DFT results

r²SCAN run on Sr2InOsO6 (P2_1/c) finished: ρ = 7.29 g/cm^3, energy relative to the most stable decomposition products = -38 meV atom⁻¹, cohesion energy = 5.35 eV atom⁻¹
PBE run on KLuOF2 (P4/mmm) finished: net spin moment = 0.0 μ_B/atom
r²SCAN+U+rVV10 run on KPdCrF6 (F-43m) finished: maximum magnetic moment on an individual atom = 2.47 μB, magnetization = 0.44 T, E(lowest non-FM order) − E(FM) = 24 meV per magnetic atom
r²SCAN+rVV10 run on K2CoMn2S4 (Ibam) finished: net spin moment = 0.0 μ_B/atom
r²SCAN run on Nb5Pt3B (P6_3/mcm) finished: ΔHf = -0.6 eV atom⁻¹
r²SCAN run on CsTlHfO3 (Ama2) finished: ρ = 7.73 g/cm^3, cohesion energy = 5.33 eV atom⁻¹
HSE06 run on RbTl3Te4 (I422) finished: calculated electronic band gap = 1.1 eV
PBE run on Ni2TaTe2 (Pnma) finished: ρ = 8.36 g/cm^3, energy relative to the most stable decomposition products = 4 meV atom⁻¹, cohesion energy = 4.87 eV atom⁻¹, N(EF) = 0.53 per eV per atom
r²SCAN+D4 run on CH3SI (P2_1) finished: ΔHf = -0.1 eV atom⁻¹
r²SCAN+rVV10 run on FeGa2Se4 (P-42c) finished: bulk elastic modulus = 44 GPa
r²SCAN+D4 run on HgTe (P6_3/mmc) finished: net spin moment = 0.0 μ_B/atom
HSE06+D3 run on SbSeBr (Pnma) finished: calculated Eg (direct) = 2.12 eV, calculated band gap with SOC = 1.72 eV, ρ = 5.73 g/cm^3, energy relative to the most stable decomposition products = -29 meV atom⁻¹; vs experiment: band gap 1.92 eV (single crystal, photoconductivity spectrum), density 5.57 g/cm³ (298 K, X-ray)
PBE run on AgCrP2S6 (P2/c) finished: net spin moment = 0.0 μ_B/atom
r²SCAN run on cubic BAs (F-43m) finished: ρ = 5.20 g/cm^3, energy relative to the most stable decomposition products = 19 meV atom⁻¹, cohesion energy = 4.63 eV atom⁻¹; vs experiment: density 5.22 g/cm³ (zincblende, 300 K)
r²SCAN run on Gd12Ru2Cu3Ag2 (Imm2) finished: ρ = 8.38 g/cm^3, energy relative to the most stable decomposition products = 67 meV atom⁻¹, cohesion energy = 4.27 eV atom⁻¹, N(EF) = 0.72 per eV per atom
r²SCAN+rVV10 run on LiErTe2 (P3m1) (remark: 4f levels left out) finished: calculated Eg (direct) = 2.56 eV
r²SCAN run on NaYSF2 (P4mm) finished: net spin moment = 0.0 μ_B/atom
r²SCAN+U run on Mn2O3 (C2/c) finished: maximum magnetic moment on an individual atom = 3.35 μB, magnetization = 0.00 T, E(lowest non-FM order) − E(FM) = -30.1 meV per magnetic atom; vs experiment: Mn2O3 (Pbca): ordered moment 3.5 μB (for Mn, 2 K, neutron powder diffraction)
r²SCAN+rVV10 run on V5F12 (P-1) finished: energy relative to the most stable decomposition products = 17 meV atom⁻¹, N(EF) = 0.47 per eV per atom
r²SCAN run on Ruddlesden–Popper Sr3Ru2O7 (Ccce) finished: V/N = 13 A^3/atom; vs experiment: Sr3Ru2O7 (I4/mmm): volume 12.96 Å³/atom (diffraction)
r²SCAN+rVV10 run on Rb3MoBr6 (R-3c) finished: ΔHf = -1.5 eV atom⁻¹
r²SCAN run on HgMo6Se6S2 (R-3) finished: net spin moment = 0.1 μ_B/atom
PBE run on Na2HfSe3 (C2/m) finished: calculated electronic band gap = 1.6 eV
r²SCAN+rVV10 run on RbTi2OTe2 (P4/mmm) finished: net spin moment = 0.0 μ_B/atom